high-temperature monoclinic BiPO4: theory against experiment

Volume
- calculated, r2SCAN+D4: 13.35 Å³/atom
- calculated, r²SCAN: 13.58 Å³/atom
- calculated, HSE: 13.88 Å³/atom
- calculated, GGA-PBE: 14.16 Å³/atom
- calculated, r2SCAN+rVV10: 13.27 Å³/atom
- expt.: 13.44 Å³/atom (diffraction)

Density
- calculated, HSE: 6.06 g/cm³
- calculated, GGA-PBE: 5.94 g/cm³
- calculated, r²SCAN: 6.19 g/cm³
- calculated, r2SCAN+rVV10: 6.34 g/cm³
- calculated, r2SCAN+D4: 6.3 g/cm³
- expt.: 6.323 g/cm³

Band gap
- calculated, DD-r2SCANH with spin-orbit coupling: 5.79 eV
- calculated, G0W0 with spin-orbit coupling: 5.49 eV
- calculated, GGA-PBE: 3.86 eV
- calculated, r²SCAN: 4.54 eV
- calculated, r2SCAN+rVV10: 4.45 eV
- calculated, r2SCAN+D4: 4.52 eV
- calculated, GW (G₀W₀@r2SCAN): 6.23 eV
- calculated, HSE: 5.29 eV
- expt.: 4.2 eV (optical gap, from a Tauc plot for an indirect gap, at an unstated temperature, by diffuse reflectance, on a powder)
- expt.: 4.54 eV (powder, diffuse reflectance)